[PBEsol+DMFT] Cr₂Fe [Cmcm, No. 63]: largest long-lived d-shell local moment in the paramagnetic state = 1.053 μB, maximum equal-time d-shell moment = 2.021 μB, ratio of the quasiparticle effective mass to the band mass = 2.056
[DFT (LDA)] MgNiRh₆ [C2/m, No. 12] (remark: doubtful: it includes the strain energy of another functional's geometry): formation enthalpy = -0.1 eV per atom
[DFT-r2SCAN] Rb2GeClBr5 [I4mm], +2.4% biaxial strain in the (001) plane: electron effective mass m* = 0.42 m_0
[PBEsol+D3(BJ)] CCl₃F [Pnma, No. 62]: average volume per atom = 20 Å³/atom
[DFT-PBEsol] NiPd₂Sn [P4/mmm, No. 123]: single-crystal elastic constant C33 = 259.1 GPa, single-crystal elastic constant C44 = 84.70 GPa, isotropic Poisson ratio (VRH) = 0.322, polycrystalline P-wave velocity = 5.021 km/s, polycrystalline transverse sound velocity = 2.574 km/s, elastic-constant Debye temperature TD = 350.5 K
[B3LYP] ilmenite-type ZnSnO3 [R-3], +2.25% shear strain between [11-20] and [0001]: calculated minimum direct band gap = 3.664 eV, median ħω of optical transitions = 10.91 eV [expt.: unstrained ZnSnO3 (R-3): optical gap 3.7 eV (at an unstated temperature, by optical absorption)]
[DFT-PBEsol] ordered inverse spinel O₄TiZn₂, +1.5% biaxial strain in the (001) plane, other dimensions held: calculated VBM–CBM gap = 2.3 eV [expt.: unstrained O4TiZn2 (cubic inverse spinel, Fd-3m): optical gap 3.44 eV (direct Tauc plot, phase assigned within multiphase powder, diffuse reflectance Tauc plot)]
[PET-OMat-S (machine-learned potential)] thortveitite-type Mn₂O₇P₂ [C2/m, No. 12]: average volume per atom = 12 Å³/atom [expt.: volume 11.45 Å³/atom (diffraction)]